First-principles data

* δ3-MoN, (0001) biaxial strain, ε = -1.5%: PBE cell volume per atom 9.9 Å³/atom; vs observed: unstrained MoN (P63mc): volume 10.01 Å³/atom (diffraction)
* tetragonal Ba2ZrSnSe6 (space group P4/mmm, no. 123): MACE-MPA-0 (machine-learned potential) cell volume per atom 30.4 Å³/atom
* trigonal VHfTaC3 (space group P3m1, no. 156): PBE lattice parameter a 3.151 Å, cell length c 30.46 Å, ρ 11.32 g/cc, average nearest-neighbor distance 2.194 Å, minimum distance from C to its nearest neighbors 2.146 Å, maximum distance from C to its first-shell neighbors 2.308 Å
* Al2AsSb (space group P-4m2), +2% uniaxial strain along [110]: PBE lowest zone-centre optic mode frequency (negative when imaginary) 80.82 cm⁻¹
* TiMoSi2 (space group Pmn21), +1.5% shear strain between [001] and [100]: PBEsol DOS near E_F (about ±0.2 eV) 0.492 states/eV per atom, E_strain 0.902 meV atom⁻¹, τ_shear 1.367 GPa
* tetragonal AgAuSn (space group I4/mmm, no. 139), under uniaxial strain of +1.5% in the [110] direction: r2SCAN calculated energy gap 0.00 eV
* rhombohedral Cd2HfGeO6 (space group R3, no. 146), at 4 GPa: SevenNet-l3i5+D3(BJ) (machine-learned potential) (remark: doubtful) cell volume per atom 11.4 Å³/atom
* cubic CdTe (space group Fm-3m, no. 225), lattice parameters set to MnTe values: LDA DOS near E_F (about ±0.2 eV) 0.358 states/eV per atom, average electron speed at the Fermi level 8.263 10⁵ m/s
* monoclinic PtPdSi2 (space group P2_1/m, no. 11): PET-OMat-S (machine-learned potential) bulk elastic modulus 157 GPa
* hexagonal NbN (space group P6_3mc, no. 186): PBEsol (remark: without LO-TO splitting) maximum zone-center phonon frequency (no LO-TO splitting) 636 cm⁻¹
* T1-phase NaNbO3, (001) biaxial strain, ε_∥ = -4.5%, ε_⊥ = 0: PBEsol average nearest-neighbor distance 2.014 Å, minimum distance from Nb to its nearest neighbors 1.935 Å, maximum distance from Nb to its first-shell neighbors 1.972 Å
* Ni3Fe (space group Pmmn): PBE cell volume per atom 11.1 Å³/atom; vs observed: Ni3Fe (Pm-3m): volume 11.14 Å³/atom (diffraction)